tetragonal TaCuNa$_{2}$S$_{4}$ (space group I-42m) was studied in TASK, where its m$_{h}$* (harmonic average over directions) equals 2.034 m0.

Within HSE06, trigonal W$_{2}$HfS$_{2}$Se$_{4}$ (space group P3m1) is found to have a calculated band-gap energy of 0.00 eV.

Within optB88-vdW, cubic CuAuSi (space group F-43m) is found to have a calculated band-gap energy of 0.00 eV.

hexagonal GaPdSc (space group P-6m2) was studied in PBEsol, where its frequency of the lowest Γ-point optical mode (negative values denote imaginary frequencies) equals 100.9 cm⁻¹, its e-ph resistivity at 300 K (I ∥ ab) equals 58.07 μΩ cm, its phonon-limited electrical resistivity ρ$_{c}$ at 300 K equals 40.41 μΩ cm, its electron-phonon mass enhancement parameter λ equals 0.796 and its mean free path l$_{e}$ of conduction electrons at 300 K equals 2.745 nm.

monoclinic SnSrSb$_{2}$O$_{8}$ (space group C2/m) was studied in HSE06, where its calculated band-gap energy equals 3.34 eV.

Within PBEsol, RuGe2 (space group C2/m) (at 10 GPa) (remark: without LO-TO splitting) is found to have a highest optical phonon frequency at Γ of 364 cm⁻¹.

hexagonal Ni$_{3}$ScB$_{2}$ (space group P6/mmm) was studied in HSE06, where its V/N equals 10.3 Å³/atom.

rhombohedral Al$_{3}$InAsSb$_{3}$ (space group R3m) (in the GaAl$_{3}$AsSb$_{3}$ lattice) was studied in r²SCAN (remark: without LO-TO splitting), where its highest optical phonon frequency at Γ equals 372 cm⁻¹.

Within r²SCAN+D3(BJ)-ATM, rhombohedral YLi$_{2}$RbCl$_{6}$ (space group R-3) (pressurized to 2 GPa) (remark: without LO-TO splitting) is found to have a highest optical phonon frequency at Γ of 346 cm⁻¹.

Sr4As2BrI (space group R-3m) was studied in HSE06, where its calculated band-gap energy equals 2.21 eV.

Within PBEsol, tetragonal SnGe$_{3}$Se$_{8}$ (space group P-4) is found to have a Debye characteristic temperature from elastic data of 156.6 K.

Within PBEsol, orthorhombic Au$_{2}$K$_{2}$Se$_{3}$S (space group Amm2) is found to have a heat of formation of -0.58 eV/atom.

Sn2PbSi (space group P3m1) (at 3 GPa) was studied in r²SCAN, where its lattice parameter a equals 4.398 Å, its unit-cell edge length c equals 14.66 Å, its calculated density equals 6.394 g/cc, its mean nearest-neighbour distance equals 2.637 Å, its shortest center-to-vertex distance in the Pb coordination polyhedron equals 2.680 Å and its maximum distance from Pb to its first-shell neighbors equals 2.849 Å.

orthorhombic IrCoBaAs$_{2}$ (space group F222) was studied in BLYP, where its density of states within about 0.4 eV of the Fermi energy equals 0.687 states/eV per atom.

In the lab, unstrained BiVO4 (phase not stated) shows a refractive index of 2.45 (single crystal, at 670 nm, mean refractive index). Within PBEsol, tetragonal scheelite BiVO4 (space group I41/a) (+3% biaxial strain in the (110) plane) is found to have a frequency of the lowest Γ-point optical mode (negative values denote imaginary frequencies) of 13.86 cm⁻¹, an average electronic part of the relative permittivity of 6.968 and an orientationally averaged refractive index in the long-wavelength limit of 2.640.

Measurements on Ca2PI (R-3m) find a volume of 29.75 Å³/atom (diffraction). rhombohedral Ca$_{2}$PI (space group R-3m) was studied in PET-OMAD-S (machine-learned potential), where its V/N equals 28.5 Å³/atom.

Within PET-MAD-S 1.6 (machine-learned potential), tetragonal HgLi$_{2}$Cl$_{4}$ (space group I-42m) (pressurized to 0.5 GPa) is found to have a V/N of 23.8 Å³/atom.

Al2GaB6 (space group R-3m) was studied in LDA, where its V/N equals 8.6 Å³/atom.

tetragonal W$_{3}$Ti (space group P4/mmm) was studied in r²SCAN, where its electrical resistivity at 300 K equals 7.3 μΩ cm.

tetragonal Co$_{2}$ZrHfAs$_{2}$ (space group P-4m2) (in the HfZrIr$_{2}$As$_{2}$ lattice) was studied in r²SCAN (remark: without LO-TO splitting), where its highest optical phonon frequency at Γ equals 212 cm⁻¹.

Mg4SSeTe2 (space group P3m1) was studied in PBEsol, where its elastic tensor component C$_{13}$ equals 31.59 GPa, its elastic tensor component C$_{33}$ equals 60.50 GPa, its elastic tensor component C$_{44}$ equals 10.80 GPa, its Poisson's ratio (Hill) equals 0.365, its isotropic aggregate V$_{P}$ equals 4.168 km/s and its transverse sound velocity v$_{t}$ of the polycrystalline aggregate equals 1.922 km/s.

Within MACE-MPA-0 (machine-learned potential), Ti3Fe2Pd (space group P4/mmm) is found to have a V/N of 13.9 Å³/atom.

hexagonal Al$_{3}$CdLa$_{3}$Ge$_{2}$ (space group P-62m) was studied in HISS+SOC, where its V/N equals 23.7 Å³/atom.

tetragonal Ca$_{2}$SrSi (space group P4/mmm) was studied in PET-OMat-S (machine-learned potential), where its incompressibility equals 23 GPa.